DFT results

Q: What does rev-vdW-DF2 give for CdPbS2 (space group Amm2, orthorhombic)?
A: The ΔEf is -0.50 eV per atom.

Task: estimate the PET-OMat-S (machine-learned potential) result for NiTiSi2 (space group P4/mmm, tetragonal).
Answer: elastic stiffness c44 60.49 GPa

Q: What does SevenNet-l3i5 (machine-learned potential) give for BiSnCuAu (space group P3m1, trigonal) (-2% isotropic strain within the (11-20) plane)?
A: The E_strain is 3.971 meV/atom and the half-trace of the in-plane stress tensor (compression negative) is -1.398 GPa.

Experimentally, NaFeF3 (Cmcm) has a = 3.138, b = 10.209, c = 7.459 Å (on the paper's own axes).
Q: What does PBE+U give for sodium iron trifluoride (NaFeF3) (space group Cmcm, orthorhombic)?
A: The length of lattice vector a is 3.172 Å, the cell length b is 10.40 Å and the lattice parameter c is 7.525 Å.

Task: estimate the PBE result for Cd3B2Sn3C2 (space group P-6m2, hexagonal) (+0.8% isotropic strain within the (0001) plane).
Answer: εzz (z normal to the (0001) plane) -0.672 %

Task: estimate the PET-OMat-S (machine-learned potential) result for Hg2Pt (space group Fm-3m, cubic).
Answer: VRH shear modulus G 15.27 GPa, E_VRH 43.17 GPa, elastic stiffness c11 101.7 GPa, elastic stiffness c12 73.70 GPa and elastic stiffness c44 16.19 GPa

Q: What does SCAN give for InAlSb2 (space group Ima2, orthorhombic) (remark: doubtful: it includes the strain energy of another functional's geometry)?
A: The ΔEf is -0.18 eV per atom.

Q: What does r2SCAN give for Al2Hf5C3 (space group R-3m, rhombohedral)?
A: The average volume per atom is 15.8 A^3/atom.

Q: What does PBE give for ZrTiN2 (space group R-3m) (+0.8% biaxial strain in the (0001) plane)?
A: The εzz (z normal to the (0001) plane) is -0.628 %.

Task: estimate the LDA result for Pb5C4Ge (space group R3m, rhombohedral) (under 3 GPa pressure).
Answer: volumetric strain -3.349 %

Q: What does PBE+U give for M'-type gadolinium tantalate?
A: The largest local magnetic moment (spin contribution) is 6.839 Bohr magnetons.

Q: What does PBE give for a 2D sheet of TaFeSe4 (+2.4% uniaxial strain along the shortest lattice vector)?
A: The length of lattice vector a is 3.506 Å, the cell length b is 5.627 Å, the average distance from each atom to its closest neighbor is 2.458 Å, the thickness excluding van der Waals radii is 3.337 Å, the shortest Fe nearest-neighbour distance is 2.427 Å and the maximum distance from Fe to its first-shell neighbors is 2.457 Å.

Q: What does PET-MAD-S 1.6 (machine-learned potential) give for GaBP2 (space group R3m, rhombohedral)?
A: The average volume per atom is 15.7 A^3/atom.

Task: estimate the PBE result for As4O4SeTe (space group C2/m, monoclinic).
Answer: average volume per atom 19.2 A^3/atom

Task: estimate the PET-OMAD-S (machine-learned potential) result for AlZrC2 (space group P4/mmm, tetragonal).
Answer: bulk modulus B 195 GPa

Q: What does PBE give for AlGa3In2Sb6 (space group P3m1, trigonal)?
A: The softest optical mode frequency at q = 0 (negative if unstable) is 24.64 cm^-1.

Task: estimate the PBE result for Au9PtCr2Y6 (space group R-3, rhombohedral).
Answer: net magnetic moment μ 0.43 μB per atom

Q: What does GW (G0W0@LDA) give for YGaAlN3 (space group P3m1) (on the lattice of InGaAlN3)?
A: The theoretical Eg^dir is 3.186 eV.

When In0.5Ga0.5N (alloy, wurtzite, P63mc) is measured, the band gap is 1.75 eV (film, 295 K, optical absorption).
Q: What does HSEsol give for GaInN2 (space group P3m1, trigonal)?
A: The theoretical Eg^dir is 1.359 eV.

Q: What does PBEsol give for a 2D sheet of tin(IV) selenide (SnSe2)?
A: The in-plane ⟨Y2D⟩ is 60.38 N/m.

Task: estimate the SevenNet-l3i5 (machine-learned potential) result for SnRuSr2O6 (space group C2/m, monoclinic) (remark: without LO-TO splitting).
Answer: highest-frequency Γ mode without LO–TO splitting 692 cm^-1

Q: What does PET-MAD-S 1.6 (machine-learned potential) give for tetragonal tin monophosphide (-1% isotropic strain within the (001) plane)?
A: The E_strain is 2.789 meV/atom and the half-trace of the in-plane stress tensor (compression negative) is -2.041 GPa.

Q: What does PBEsol give for a 2D sheet of In2SeS?
A: The in-plane ⟨Y2D⟩ is 54.27 N/m.

Task: estimate the GFN1-xTB (tight binding) result for Al3Ga2As4Sb (space group R3m, rhombohedral) (+3.6% biaxial strain parallel to (10-10), zero out-of-plane strain).
Answer: E_strain 24.42 meV/atom and half-trace of the in-plane stress tensor (compression negative) 4.294 GPa

In the lab, SrRuO3 (Pnma) shows a volume of 12.08 Å³/atom (diffraction).
Q: What does r2SCAN give for SRO (SrRuO3) (space group Imma, orthorhombic)?
A: The average volume per atom is 12.1 A^3/atom.

Q: What does PBE give for Al3Fe14Dy2 (space group R-3m, rhombohedral)?
A: The ΔEf is -0.11 eV per atom.

Task: estimate the PBE result for GeSi2N4 (space group Pm).
Answer: shortest Si nearest-neighbour distance 1.728 Å and maximum distance from Si to its first-shell neighbors 1.773 Å

As measured, FeNbO4 (P2/c) has a volume of 10.82 Å³/atom (diffraction).
Q: What does WC give for FeNbO4 (space group Cmmm) (spins ferromagnetic)?
A: The average volume per atom is 11.0 A^3/atom.

Task: estimate the PBE+D3(BJ) result for Mo2SSe3 (space group P-6m2, hexagonal) (-1.5% isotropic strain within the (0001) plane).
Answer: εzz (z normal to the (0001) plane) 0.601 %

Task: estimate the PBEsol result for full-Heusler Co2MnSb.
Answer: average volume per atom 13.0 A^3/atom

Q: What does PBE give for NiPtGeSi (space group P2_1/m, monoclinic) (-2.25% isotropic strain within the (100) plane)?
A: The density of states within about 0.2 eV of the Fermi energy is 0.321 states/eV per atom, the E_strain is 8.761 meV/atom and the half-trace of the in-plane stress tensor (compression negative) is -4.364 GPa.

Q: What does PBE give for ZrTaSiGe (space group Pmn21)?
A: The D_calc is 8.785 g/cm^3, the average distance from each atom to its closest neighbor is 2.656 Å, the length of lattice vector a is 3.714 Å, the cell length b is 7.780 Å, the lattice parameter c is 4.879 Å and the ⟨d⟩ from the Zr site to its 11 NNs is 2.952 Å.